Computed values

PBEsol gives TiTaSi₂ in R-3m (biaxial ε∥ = +2%, (0001) plane) a density of states within about 0.2 eV of the Fermi level of 0.612 states/eV per atom and a mean Fermi velocity of 4.067 10⁵ m/s.

PBE+U gives CsBaMnO₃ in Cmce a volume of 20.0 Å³ per atom.

PBE+D3(BJ) predicts that beta-GaS (biaxial ε∥ = -1.6%, (0001) plane) has a lattice constant a of 3.531 Å, a lattice constant c of 15.50 Å, a density of 4.038 g/cm³, a mean distance to the nearest neighbour of 2.325 Å, a shortest distance from S to its first shell of neighbours of 2.325 Å and a longest distance from S to its first shell of neighbours of 2.325 Å. When unstrained GaS (hP8, P63/mmc) is measured, a = 3.585, c = 15.5 Å. When unstrained GaS (hexagonal, P63/mmc) is measured, the density is 3.75 g/cm³.

r2SCAN predicts that NiCrO₄ in Cmcm (uniaxially strained by +1% along [100]) has a longest distance from Ni to its first shell of neighbours of 2.038 Å and a mean transverse strain of -0.405 %.

PBE gives BaAg₂O₂ in P-3m1 a volume of 18.3 Å³ per atom.

r2SCAN+rVV10 gives Ba₂BiTaO₆ in Pmm2 a calculated smallest direct gap of 2.622 eV. As measured, Ba2BiTaO6 (R-3) has a band gap of 3.2 eV (film, 40 nm, optical absorption).

r2SCAN gives B2 ScRh in Pm-3m a volume of 16.5 Å³ per atom. Experimentally, it has a volume of 16.45 Å³/atom (diffraction).

LAK gives Ba₂SnTiO₆ in Pmm2 a volume of 13.9 Å³ per atom.

MACE-MPA-0 (machine-learned potential) gives Al₂NP in R3m an elastic constant C44 of 54.93 GPa.

PBE+SOC gives Ga2S2Se in P-3m1 a density of states within about 0.2 eV of the Fermi level of 0.361 states/eV per atom.

PBE predicts that TiZr₂O₆ in Immm has a longest distance from Zr to its first shell of neighbours of 2.219 Å.

r2SCAN gives Bi₂RuScO₆ in P4/mmm a magnetic moment of 0.13 μB per atom.

r2SCAN predicts that Mg₂Zn₃O₅ in Cm has a volume of 11.8 Å³ per atom.

LDA predicts that InGaSe₂ in R3m (under uniaxial strain of +4.5% in the [1-100] direction, other dimensions fixed) (remark: without LO-TO splitting) has a highest zone-center phonon of 261 cm⁻¹.

PBE predicts that HfTiO4 in P2/c (-0.5% uniaxial strain along [001]) has a volume of 11.3 Å³ per atom.

PBEsol predicts that Sn₂Zn₃As₂O₂ in I4/mmm (remark: without LO-TO splitting) has a highest zone-center phonon of 484 cm⁻¹.